DFT results

r²SCAN predicts that AlNiCu (space group P4mm) has an average DOS within approximately ±0.2 eV of the Fermi level of 0.481 states/eV per atom.
r²SCAN predicts that NaLiSn2F6 (space group R3) (remark: doubtful) has a volume of 15 Å³ per atom.
MACE-MPA-0 (machine-learned potential) predicts that BeCdSeTe (space group Pmm2) has an E_mix (ref. Be2SeTe and Cd2SeTe, both P-4m2) of 70.89 meV/atom.
MACE-MPA-0 (machine-learned potential) gives HfTaIn4 (space group P4/mmm) (under biaxial strain of -2% in the (001) plane) a lowest zone-center optical phonon frequency (negative if imaginary) of 58.39 cm⁻¹.
LDA gives CaNbO3 (space group I4/mcm) an average DOS within approximately ±0.4 eV of the Fermi level of 0.313 states/eV per atom.
PBEsol predicts that Na2Fe2OSe2 (space group I4/mmm) has an average DOS within approximately ±0.2 eV of the Fermi level of 0.641 states/eV per atom, a spin polarization P close to the Fermi level of -39.56 %, a polycrystalline shear modulus in the Voigt-Reuss-Hill approximation of 27.44 GPa, an E_VRH of 69.02 GPa, an elastic modulus C11 of 99.67 GPa and an elastic modulus C12 of 39.46 GPa.
r²SCAN predicts that Co2NiSi6 (space group P-3m1) has a volume of 13 Å³ per atom.
PBEsol predicts that Hf2GeN4 (space group I-42d) has an ε(0) of 31.
In experiments on CuGaS2 (I-42d), the volume is 18.72 Å³/atom (diffraction). HISS+SOC gives chalcopyrite copper thiogallate a volume of 19 Å³ per atom.
HSE06 predicts that Ga2Al2AsN3 (space group P3m1) has an average DOS within approximately ±0.2 eV of the Fermi level of 0.092 states/eV per atom.
r²SCAN predicts that MgNi3Ag2 (space group P-3m1) has a volume of 14 Å³ per atom.
HSE06 predicts that Li2AlIrO4 (space group P2/m) (under biaxial strain of +2% in the (100) plane) has a computed band gap E_g of 3.4 eV.